Computed values

ScPt2Cd in P4/mmm, on the lattice of ScPt2Zn; vdW-DF-cx; calculated bandgap: 0.00 eV
ordered Mg0.2Hg0.8Se0.2Te0.8 in R3m; HSE06 hybrid DFT; calculated bandgap: 0.00 eV
Hf3IrAu2Al3 in P-62m, at 12 GPa; r2SCAN meta-GGA; calculated bandgap: 0.00 eV
Pd8CuNiIn6 in I4/mmm; DFT (PBEsol); calculated bandgap: 0.00 eV
AgCNO in R3m, on the lattice of NaNCO; GW (G0W0 from PBE); calculated bandgap: 3.47 eV
NbReS3Se in P3m1; rVV10; calculated bandgap: 0.00 eV
Hg3Mg3SSe5 in P3m1; HSE06 hybrid DFT; calculated bandgap: 0.84 eV
ordered CuGa0.5Al0.5Se2 in Ama2; DFT (PBEsol); calculated bandgap: 0.00 eV; vs lab value: CuGa0.5Al0.5Se2 (alloy): band gap = 2.21 eV (single crystal, 10 K, from A exciton series, wavelength-modulated reflectivity)
germanium disulfide (GeS2) in P4_2/nmc, +3% uniaxial strain along [001], other dimensions held; r²SCAN+D3(BJ); calculated bandgap: 1.54 eV; vs lab value: unstrained GeS2 (phase not stated): band gap = 3.4 eV
ordered Ge0.5Si0.5C in R3m, at 1.5 GPa; HSE06 hybrid DFT; calculated bandgap: 0.00 eV
LaO6Sr2Ta in C2/m, -2% biaxial strain in the (001) plane; r2SCAN meta-GGA; calculated bandgap: 4.04 eV
Ni2AuCuIn8 in P422; optPBE-vdW; calculated bandgap: 0.00 eV
F6TlU in R-3; revM06 (remark: doubtful: the k-points may have missed a band edge, or a crossing of bands); calculated bandgap: 6.59 eV
RuNi2Pt2Pd in P4/mmm, -1% biaxial strain in the (001) plane; HSE06 hybrid DFT; calculated bandgap: 0.00 eV
BiMnO3 in R3m; DFT (PBEsol); calculated bandgap: 0.00 eV; vs lab value: BiMnO3 (monoclinic distorted perovskite, C2/c): band gap = 0.9 eV (powder, soft X-ray emission and absorption)
Ba2CdO6Se in Fm-3m; SCAN; calculated bandgap: 0.39 eV
HfNb2MoC4 in C2/m, -1.5% uniaxial strain along [001]; DFT (PBEsol); calculated bandgap: 0.00 eV
Co3Ga2Al in I4/mmm, I4/mmm order with 56% unlike pairs; MS-B86bl; calculated bandgap: 0.00 eV
body-centered cubic sulfur hexafluoride, at 6 GPa; LC-ωPBE; calculated bandgap: 15.52 eV
ordered Ba0.5Ca0.5TiO3 in Pmm2, on the lattice of BaSrTi2O6; HSE12; calculated bandgap: 4.26 eV
ordered Ti2MnRh2AuAl1.5Ga0.5 in Fmm2, -3% uniaxial strain along [010]; HSEsol; calculated bandgap: 0.00 eV
3R-CNb2S2, +1.6% uniaxial strain along [11-20], other dimensions held; vdW-DF2; calculated bandgap: 0.00 eV; vs lab value: unstrained CNb2S2 (MXene): band gap = 0 eV (a metal, no gap)
2H-tantalum disulfide, +2.4% uniaxial strain along [1-100]; vdW-DF3-opt2; calculated bandgap: 0.00 eV
Br2CSe4 in Pna2_1; GW (G0W0 from r²SCAN); calculated bandgap: 2.70 eV
Hg4ZnSe4Te in Imm2, +2% biaxial strain in the (001) plane; HSEsol; calculated bandgap: 0.00 eV
CaCo2AsP in I4mm; HSE06 hybrid DFT; calculated bandgap: 0.00 eV
FeLu4Zn3 in P4/mmm, on the lattice of Sc4FeZn3; HSE06 hybrid DFT; calculated bandgap: 0.00 eV
PbTe2Zn in I-42d; evGW0@r²SCAN; calculated bandgap: 1.30 eV
HfInN4Ti2 in P2/m, +6.75% shear strain between [001] and [010]; DFT-LDA; calculated bandgap: 0.00 eV
lithium aluminum selenide (LiAlSe2) in I-42d, -0.8% uniaxial strain along [100]; DD-RSH-CAM; calculated bandgap: 4.58 eV; vs lab value: unstrained LiAlSe2 (Pna21): band gap = 3.6 eV (powder, optical band gap)
AlO6SbSr2 in Fm-3m; GW (G0W0 from PBE); calculated bandgap: 4.33 eV
Sr3RuFe2Se9 in P-3m1; r2SCAN meta-GGA; calculated bandgap: 0.00 eV